First-principles data

Within PBE+D3(BJ), the molybdenum rhenium sulfide MoReS4 (P-6m2) is found to have a lattice constant a of 3.138 Å, a lattice constant c of 11.93 Å, a density of 6.699 g/cm³ and a mean distance to the nearest neighbour of 2.398 Å.
Ga3PAs2 (P3m1) was studied in GFN1-xTB (tight binding), where its shear modulus (Hill average) equals 30.52 GPa, its Young's modulus (Hill average) equals 78.40 GPa, its elastic constant C11 equals 106.1 GPa, its elastic constant C12 equals 43.90 GPa, its elastic constant C13 equals 33.47 GPa and its elastic constant C33 equals 111.5 GPa.
ordered Mg0.4Cd0.6Te (R3m) was studied in r2SCAN, where its volume equals 34.6 Å³ per atom.
the strontium titanium oxide SrTiO3 (P4mm) was studied in r2SCAN (remark: without LO-TO splitting), where its top optical phonon equals 550 cm⁻¹. In experiments on SrTiO3 (cubic perovskite, Pm-3m), the highest zone-centre phonon is 544 cm⁻¹ (single crystal, 300 K, infrared ellipsometry).
Within PBE, the aluminum tantalum oxide AlTaO4 (I41md) is found to have a hole mass (harmonic mean over directions) of 1.877 m_e.
Within PBEsol, Cd3MgS3Se (R3m) is found to have a lowest optical phonon at the zone centre (negative if imaginary) of 48.07 cm⁻¹, a mean electronic relative permittivity of 5.989 and a long-wavelength refractive index (mean over directions) of 2.447.
the cadmium zinc tin oxide CdZnSnO4 (Pmma) (-0.8% biaxial strain in the (001) plane) was studied in PBE (remark: doubtful), where its hole mass (harmonic mean over directions) equals 3.106 m_e.
Within PBEsol, intermetallic Ru4Pt2NiAl7 (P4mm) (+2.4% uniaxial strain along [110]) is found to have a density of states within about 0.4 eV of the Fermi level of 0.452 states/eV per atom, an energy relative to the unstrained cell of 6.730 meV/atom and a uniaxial stress, positive in tension of 6.759 GPa.
the niobium zirconium oxide NbZr2O6 (I4/mmm) was studied in PBEsol, where its lattice constant a equals 3.563 Å, its lattice constant c equals 15.00 Å, its density equals 6.476 g/cm³, its mean distance to the nearest neighbour equals 2.168 Å, its shortest distance from Zr to its first shell of neighbours equals 2.185 Å and its longest distance from Zr to its first shell of neighbours equals 2.190 Å.
PbSnO3 (P4mm) was studied in r2SCAN, where its theoretical smallest direct gap equals 2.940 eV. As measured, PbSnO3 (Fd-3m) has a band gap of 2.8 eV (powder, UV-vis diffuse reflectance).
Ni (P63/mmc) (spins ferromagnetic) was studied in PBEsol, where its density of states at the Fermi level equals 1.793 states/eV per atom, its mean Fermi velocity equals 2.124 10⁵ m/s, its spin polarisation near the Fermi level equals -81.47 % and its largest spin moment on one atom equals 0.695 μB. Experimentally, Ni (fcc, Fm-3m) has an ordered moment of 0.6 μB (for Ni, 0 K, neutron diffraction).
Within PBE, FeCoPtNi (Pmmm) (remark: doubtful: it includes the strain energy of another functional's geometry) is found to have an energy of formation of -0.12 eV per atom.
the barium strontium titanium oxide BaSrTi2O6 (Cm) (+1.5% biaxial strain in the (001) plane) was studied in PBEsol, where its energy relative to the unstrained cell equals 2.710 meV/atom and its mean in-plane stress, positive in tension equals 2.699 GPa.
C2Si (P3m1) (-3.6% biaxial strain in the (0001) plane) was studied in PBE, where its lattice constant a equals 2.836 Å, its lattice constant c equals 7.269 Å, its density equals 3.419 g/cm³, its mean distance to the nearest neighbour equals 1.694 Å, its shortest distance from Si to its first shell of neighbours equals 1.787 Å and its longest distance from Si to its first shell of neighbours equals 1.897 Å.
Al5PAs3Sb (Cm) was studied in LAK (remark: doubtful: it includes the strain energy of another functional's geometry), where its energy of formation equals -0.51 eV per atom.
Within PBEsol, the lead germanide PbGe15 (P3m1) is found to have a volume of 23.9 Å³ per atom.
Within PBE+D3(BJ), the tantalum tin selenide TaSnSe4 (P-3m1) (-3% biaxial strain in the (0001) plane) is found to have a density of states within about 0.2 eV of the Fermi level of 0.294 states/eV per atom, an energy relative to the unstrained cell of 20.08 meV/atom and a mean in-plane stress, positive in tension of -4.869 GPa.
Within PBE, BaSrHfZrO6 (P42/mmc) (remark: doubtful: it includes the strain energy of another functional's geometry) is found to have an energy of formation of -3.32 eV per atom.
the scandium gallium aluminum oxide Sc2GaAlO6 (R3) was studied in MACE-MPA-0 (machine-learned potential), where its energy of formation equals -3.09 eV per atom.
HfSnSi2O8 (I-4m2) was studied in r2SCAN (remark: doubtful: it includes the strain energy of another functional's geometry), where its energy of formation equals -2.94 eV per atom.
Within r2SCAN, Sn4S5Se2Te (Cm) (+2.25% biaxial strain in the (001) plane) is found to have a lattice constant a of 13.35 Å, a lattice constant b of 7.783 Å, a lattice constant c of 7.581 Å, a density of 4.744 g/cm³, a mean distance to the nearest neighbour of 2.646 Å and a shortest distance from Sn to its first shell of neighbours of 2.579 Å.
half-Heusler NbCoSn (-0.75% biaxial strain in the (001) plane) was studied in PBEsol (remark: doubtful), where its static permittivity equals 35.1.
intermetallic AgInSn2 (C2/m) was studied in PET-OMAD-S (machine-learned potential) (remark: doubtful; without LO-TO splitting), where its top optical phonon equals 132 cm⁻¹.
Within PBE+U, the calcium iridium nickel oxide Ca2IrNiO6 (P21/c) is found to have a net moment of 0.00 μB per atom.
Within r2SCAN, the strontium ruthenium tantalum oxide Sr2RuTaO6 (P4/mmm) (+1.6% biaxial strain in the (001) plane, other dimensions held) is found to have a density of states within about 0.2 eV of the Fermi level of 0.209 states/eV per atom, a spin polarisation near the Fermi level of -80.02 %, a largest spin moment on one atom of 0.831 μB and a mean in-plane stress, positive in tension of 7.126 GPa.
intermetallic Au2PdIn3Sn6 (Cm) was studied in MACE-MPA-0 (machine-learned potential), where its bulk modulus equals 46 GPa.
the sodium lanthanum ruthenium oxide NaLaRu2O6 (I-42m) was studied in LAK, where its net moment equals 0.40 μB per atom.
Within PBEsol, the barium tantalum sulfide BaTaS3 (P63/mmc) (on the lattice of BaTiS3) is found to have a density of states within about 0.2 eV of the Fermi level of 0.306 states/eV per atom.
B1 CsH was studied in HSE06, where its theoretical band gap equals 2.80 eV. Experimentally, it has a band gap of 4.4 eV (at zero pressure).
Within WC, goethite (HFeO2) (+2% biaxial strain in the (010) plane) is found to have a largest spin moment on one atom of 3.634 μB. When unstrained HFeO2 (α (goethite), Pnma) is measured, the ordered moment is 4 μB (for Fe).
GaAl3P2As2 (Pm) (-1% biaxial strain in the (001) plane) was studied in PBE, where its lattice constant a equals 5.552 Å, its lattice constant b equals 3.936 Å, its lattice constant c equals 8.002 Å, its density equals 3.442 g/cm³, its mean distance to the nearest neighbour equals 2.397 Å and its shortest distance from P to its first shell of neighbours equals 2.376 Å.
LiZnNbO4 (P4122) (+1.6% uniaxial strain along [001]) was studied in PBEsol, where its mean electron mass equals 0.88 electron masses.